Computed values

crystal  symmetry  system  functional  remark  CBM effective mass [mₑ]  experiment
tetragonal Ca₂ZnN₂  I4/mmm  -0.8% biaxial strain in the (001) plane  PBE  -  1.26  -
GaAlN2  P3m1  -1.2% biaxial strain in the (0001) plane  r2SCAN+D3(BJ)  -  0.25  -
NaCl-type SrS  -  -  PBE  -  0.41  -
β-SrCN₂  R-3m  +1.6% biaxial strain in the (0001) plane, other dimensions held  LDA  -  0.55  -
chalcopyrite LiGaTe2  I-42d  -  optB88-vdW  -  0.20  -
InP  -  -  PBE  -  0.04  electron mass = 0.077 m_e (conductivity)
trigonal ScAgSe₂  P-3m1  +1.5% biaxial strain in the (0001) plane, other dimensions held  rev-vdW-DF2  -  0.62  -
orthorhombic BN  Fmm2  at 2 GPa  r2SCAN  -  0.45  -
monoclinic BaMg₂BiAs  C2/m  -  LDA  -  0.34  -
zinc-blende ZnS  F-43m  -1% uniaxial strain along [110]  r2SCAN  -  0.20  unstrained ZnS (F-43m): electron mass = 0.2 m_e (infrared cyclotron resonance in pulsed fields)
ZrSiC2  R3m  -  PBEsol+SOC  -  0.49  -
trigonal GaBNP  P3m1  +3.6% biaxial strain in the (0001) plane, other dimensions held  PBEsol  doubtful: the gap is so narrow that the bands may be inverted  0.21  -
cubic Li₃Sb  Fm-3m  +0.8% biaxial strain in the (001) plane  r2SCAN  doubtful: the differences between the cells may be largely numerical noise or rounding  0.37  -
Mg3ZnO4  Pm-3m  -1% biaxial strain in the (001) plane  PBE  -  0.27  -
2H-CuInO₂  P6₃/mmc  -  PBEsol  -  0.51  -
tetragonal Li₂CN₂  I4/mmm  -3% biaxial strain in the (001) plane  PBEsol  -  0.69  -
rhombohedral InAlN₂  R3m  -1.6% biaxial strain in the (0001) plane  r2SCAN  -  0.17  -
trigonal GaAlBP₃  P3m1  -  PBE  doubtful  0.24  -
cubic BAs  F-43m  -1.2% biaxial strain in the (001) plane  r2SCAN  -  0.28  -
rhombohedral MgHgSeTe  R3m  -  PBE  doubtful: the gap is so narrow that the bands may be inverted  0.03  -
antifluorite Li2S  Fm-3m  +2.4% biaxial strain in the (111) plane  PBE  -  0.41  -
rhombohedral AgScS₂  R-3m  -  PW91  doubtful  1.54  -
MgZnO2  P3m1  +3% uniaxial strain along [0001]  PBEsol+D3  -  0.25  -
cubic NaSbF₆  Fm-3m  +3% uniaxial strain along [111], other dimensions held  r2SCAN  -  0.91  -
α-rhombohedral B  -  -2.4% biaxial strain in the (10-10) plane, other dimensions held  PBEsol+D3(BJ)  -  1.20  unstrained B (β-rhombohedral, R-3m): electron mass = 4.5 m_e
zinc-blende CdS  F-43m  -2.25% biaxial strain in the (111) plane  PBEsol  -  0.11  unstrained CdS (P63mc): electron mass = 0.2 m_e (at Γ)
cubic MgSe₂  Pa-3  on the lattice of MgTe2  LAK  -  0.68  -
tetragonal ScInN₂  P-4m2  -1% biaxial strain in the (001) plane  optB88-vdW  -  0.28  -
cubic Rb₃LiI₄  Pm-3m  -  PBEsol  -  0.39  -
Al2PAs  P-4m2  -1% biaxial strain in the (001) plane  PBEsol  -  0.29  -
AlB3N4  Cm  -  PBE  -  0.49  -
trigonal SrGaSiH  P3m1  -1% biaxial strain in the (0001) plane  r2SCAN+D3(BJ)  -  0.29  -